Calculated properties

Q: What does HSE06 give for Cs₂PtF₆ (P3̄m1)?
A: The electronic permittivity is 2.40, the refractive index is 1.55, the birefringence is 0.035, the reflectance below the gap is 0.046 and the electronic polarisability is 12.8 Å³ per formula unit.
In the lab, it shows a refractive index of 1.542 (powder, at 589 nm, along c, grain immersion in white light).

Q: What does r2SCAN+rVV10 give for K₂PdBrCl₃ (Amm2)?
A: The rms displacement along one axis at 298 K (K) is 0.160 Å, the rms displacement along one axis at 298 K (Pd) is 0.134 Å, the rms displacement along one axis at 298 K (Br) is 0.154 Å and the rms displacement along one axis at 298 K (Cl) is 0.153 Å.

Task: estimate the r2SCAN + spin-orbit coupling result for p-type conduction in CaZrTeO₆ (P3̄1c) (remark: The holes are so heavy that they may hop rather than move in bands, which the calculation assumes).
Answer: Seebeck coefficient at 900 K (doping 1e+18 per cm³) 883 μV/K, Seebeck coefficient at 900 K (doping 1e+19 per cm³) 685 μV/K, Seebeck coefficient at 900 K (doping 1e+20 per cm³) 486 μV/K and Seebeck coefficient at 900 K (doping 1e+21 per cm³) 287 μV/K

Q: What does HSE06 + spin-orbit coupling give for electrons in YScN2 (R-3m)?
A: The Seebeck coefficient at 300 K (doping 1e+18 per cm³) is -447 μV/K, the Seebeck coefficient at 300 K (doping 1e+19 per cm³) is -254 μV/K, the Seebeck coefficient at 300 K (doping 1e+20 per cm³) is -92 μV/K and the Seebeck coefficient at 300 K (doping 1e+21 per cm³) is -23 μV/K.

Task: estimate the r2SCAN result for smithsonite (ZnCO3) (R-3c) (at 600 K).
Answer: lattice thermal conductivity (a) 2.9 W/(m K), lattice thermal conductivity (b) 2.9 W/(m K) and lattice thermal conductivity (c) 2.8 W/(m K)

Task: estimate the r2SCAN result for ZnGa₂Se₄ (P4̄2m).
Answer: rms displacement along one axis at 0 K (Zn) 0.048 Å, rms displacement along one axis at 0 K (Ga) 0.044 Å and rms displacement along one axis at 0 K (Se) 0.043 Å

Q: What does r2SCAN give for SmPtP (P6̄m2)?
A: The states at Fermi level with spin-orbit coupling is 0.43 per eV per atom.

Task: estimate the r2SCAN result for Ag2BiO3 (Pnn2).
Answer: electronic permittivity 8.43, ionic permittivity 12.7, refractive index 2.90, birefringence 0.151, reflectance below the gap 0.238 and electronic polarisability 15.5 Å³ per formula unit